Simulation summary

With DFT-r2SCAN, we obtain for Co3Ga2Sb [P4/nmm, no. 129] a calculated bandgap of 0.00 eV.
Calculations on ZrSn2O6 [P-31m, no. 162] with DFT-r2SCAN yield an enthalpy of formation of -2.39 eV atom⁻¹.
Calculations on the (0001) surface of Cs2La2S3 [P-6m2] with r2SCAN+rVV10 yield a surface energy σ of 0.06 J/m2.
With DFT-r2SCAN, we obtain for a neutral vacant vanadium site (Va_V) in Li2Al2VO5 [P-1, no. 2] a vacancy-induced change in total magnetic moment of 1 Bohr magnetons.
With RPBE, we obtain for Ni30OsSi9(211) [I4/m, no. 87] (remark: on the Ni15OsSi4 side of (211), next to Ni and Os) a dissociative adsorption barrier of gas-phase N2 (RPBE) of 1.68 eV, a RPBE energy barrier for N2 dissociation from the molecularly adsorbed state of 2.22 eV, a N2 dissociation TS energy (RPBE) of 1.68 eV and a final-state energy EFS for N2 dissociation (adjacent fragments, RPBE) of -0.35 eV.
With DFT-r2SCAN, we obtain for Mg12Zn3GeSe16(211) [I-43m, no. 217] (remark: may be polar) a surface energy σ of 0.63 J/m2.
Calculations on the (110) surface of Ir6BeZnGa4 [P4mm] with DFT-r2SCAN yield a surface energy σ of 1.81 J/m2.
Calculations on LiRh3O6 [C2/m, no. 12] with DFT-r2SCAN (remark: the magnetic order is undecided) yield a net magnetic moment μ of 0.09 μB/atom.
Calculations on Pd5RhTe4 [P1, no. 1] with DFT-r2SCAN yield a crystal density of 8.93 g/cm^3, an energy relative to competing phases of 44 meV/atom, a cohesive energy of 3.85 eV atom⁻¹ and a total density of states (TDOS) at EF of 0.44 per eV per atom.
Calculations on LiMgZnBeScSe5 [Pm] with DFT-HSE06 yield a calculated direct gap Eg^dir of 2.19 eV.
With DFT-r2SCAN, we obtain for Cu9Nb8O24(11-2) [C2/m, no. 12] a workfunction of 4.33 eV.
Calculations on Sn7Ge9O24 [R3, no. 146] with DFT-r2SCAN yield a modulus of elasticity of 64 GPa.
Calculations on SrCa2O3 [Fddd] with DFT-r2SCAN yield a modulus of rigidity (G) of 72 GPa and a modulus of elasticity of 175 GPa.
With B3LYP, we obtain for Sr13YCu27PdO28 [P1, no. 1] a crystal density of 5.29 g/cm^3.
Measurements on NaYSiO4 (Pna21) find a volume of 13.04 Å³/atom (diffraction). Calculations on NaYSiO4 [Pnma] with DFT-HSE06 yield a V/N of 13.1 Å^3/atom.
With DFT-r2SCAN, we obtain for the (114) surface of Nb3Al2C2 [I4/mmm] a surface energy σ of 1.76 J/m2.
Calculations on WIrAl(100) [F-43m, no. 216] with DFT-r2SCAN yield a surface energy σ of 2.81 J/m2.
With DFT-r2SCAN, we obtain for ScCu4P2 [P42/mnm] an enthalpy of formation of -0.55 eV atom⁻¹.
Calculations on LaCu3As2(0001) [P-3m1, no. 164] with DFT-r2SCAN yield a surface energy σ of 0.70 J/m2.
Calculations on Ti2IrPd2(105) [I4/mmm, no. 139] with DFT-r2SCAN yield a workfunction of 4.34 eV.
Calculations on CsTa28Nb16Bi8 [P4/mmm] with DFT-r2SCAN yield an area-averaged γ of the equilibrium crystal shape (ECS) of 0.33 J/m2, a Wulff area fraction of the main facet family of 86 %, a flatness of the equilibrium crystal habit of 11.29, an elongation of the equilibrium crystal habit of 1 and an equilibrium morphology sphericity of 0.41.
Calculations on TiNbSi4 [F222] with r2SCAN+rVV10 yield a bulk modulus B0 of 167 GPa.
With r2SCAN+rVV10, we obtain for wurtzite InN a net magnetic moment μ of 0.00 μB/atom.
With r2SCAN+rVV10, we obtain for Sr24MoSi7O8 [Pm] an enthalpy of formation of -1.40 eV atom⁻¹.
Calculations on CsScO2 [P4/nmm, no. 129] with DFT-r2SCAN yield a bulk modulus B0 of 45 GPa.
With DFT-HSE06, we obtain for Cs2MgGe [Cmcm, no. 63] a calculated bandgap of 0.49 eV.
With r2SCAN+U, without spin-orbit coupling, over all directions, we obtain for Mg35Mn4GeO40 [C2/m, no. 12] an electron band mass of 39.91 m_e.
Calculations on Ge [P43212] with derived from HSE06, and from the study of doping limits (r2SCAN, against HSE06's band edges) yield a doping-limit window width of 1.79 eV.
With DFT-HSE06, we obtain for RuSn [P2_13, no. 198] a calculated bandgap of 0.42 eV.
When InGaS3 (P61) is measured, the band gap is 2.73 eV (imaging spectroscopic ellipsometry). With DFT-HSE06, we obtain for InGaS3 [P31c] a calculated direct gap Eg^dir of 2.00 eV.
With r2SCAN+D4, we obtain for Bi2Pt2AuTe4 [Pbca, no. 61] a bulk modulus B0 of 85 GPa.
With r2SCAN+rVV10, we obtain for Zn12Sn5Si7N24(-111) [P1, no. 1] (remark: may be polar) a surface energy σ of 2.10 J/m2.